r²SCAN-L run on rhombohedral Al₂PAs in No. 166, biaxially strained by +2.4% in the (0001) plane finished: mean atomic volume = 17.6 A^3/atom
SevenNet-0 (machine-learned potential) run on trigonal In₂PAs in No. 156, biaxially strained by +1.2% in the (0001) plane finished: mean atomic volume = 28.3 A^3/atom
DFT (PBEsol) run on orthorhombic In₄Ga₂P₃Bi₃ in No. 25 finished: mean atomic volume = 29.1 A^3/atom
rev-vdW-DF2 run on MgTl2SnS4 in I-42m finished: mean atomic volume = 25.1 A^3/atom
DFT (PBEsol) run on orthorhombic Sn₂Se₃S in No. 42 finished: mean atomic volume = 24.0 A^3/atom
DFT (PBEsol) run on orthorhombic NaYSeTe in No. 24, biaxially strained by -1.6% in the (001) plane (remark: doubtful: it relaxed to a cell whose proportions differ from the given one's by over 8%) finished: mean atomic volume = 31.4 A^3/atom
vdW-DF3-opt1 run on Cu3Au-type Pd₃Sn, biaxially strained by +1% in the (110) plane finished: mean atomic volume = 16.0 A^3/atom; vs experiment: unstrained Pd3Sn (Pm-3m): volume 15.71 Å³/atom (diffraction)
DFT (r2SCAN) run on In2Si2O7 in C2/m, -2% uniaxial strain along [001] finished: mean atomic volume = 11.9 A^3/atom; vs experiment: unstrained In2Si2O7 (C2/m): volume 11.89 Å³/atom (300 K, diffraction)
hybrid DFT (HSE06) run on tetragonal BaZrCu in No. 129 finished: mean atomic volume = 28.3 A^3/atom
SevenNet-0+D3(BJ) (machine-learned potential) run on gittinsite (CaZrSi₂O₇) finished: mean atomic volume = 12.6 A^3/atom; vs experiment: volume 12.38 Å³/atom (diffraction)
MACE-MPA-0+D3(BJ) (machine-learned potential) run on tetragonal Hf₂SnGeO₈ in No. 119 finished: mean atomic volume = 12.5 A^3/atom
mBEEF run on L12 TiAl3 in Pm-3m, +1% biaxial strain in the (001) plane finished: mean atomic volume = 15.6 A^3/atom
rev-vdW-DF2 run on trigonal In₂GaAsSb₂ in No. 156 finished: mean atomic volume = 32.2 A^3/atom
optPBE-vdW run on cubic Ti₂VW in No. 225 finished: mean atomic volume = 16.0 A^3/atom
DFT (LDA) run on monoclinic B₅N₂PAs₂ in No. 8 finished: mean atomic volume = 9.6 A^3/atom
SevenNet-l3i5+D3(BJ) (machine-learned potential) run on trigonal beryllium selenide in No. 164 finished: mean atomic volume = 18.3 A^3/atom
MACE-MPA-0 (machine-learned potential) run on rhombohedral In₃GaAs₃Sb in No. 160 finished: mean atomic volume = 29.7 A^3/atom
DFT (r2SCAN) run on cubic MgHfIrZn in No. 216 finished: mean atomic volume = 16.5 A^3/atom
HSEsol run on La2Mn3CoGe4 in C222 finished: mean atomic volume = 19.2 A^3/atom
DFT (PBEsol) run on half-Heusler TiPtGe in No. 216, +2% uniaxial deformation along [001] finished: mean atomic volume = 17.3 A^3/atom
PET-OMAD-S (machine-learned potential) run on monoclinic Al₃InP₄ in No. 8 finished: mean atomic volume = 21.6 A^3/atom
MACE-MPA-0 (machine-learned potential) run on La2AgGa3 in P3m1, at 1.5 GPa finished: mean atomic volume = 23.2 A^3/atom
DFT (r2SCAN) run on β-germanium nitride, pressurized to 15 GPa finished: mean atomic volume = 11.5 A^3/atom
HISS run on orthorhombic cobalt monoboride in No. 62, biaxially strained by +1.6% in the (001) plane finished: mean atomic volume = 7.4 A^3/atom; vs experiment: unstrained CoB (Pnma): volume 7.86 Å³/atom (diffraction)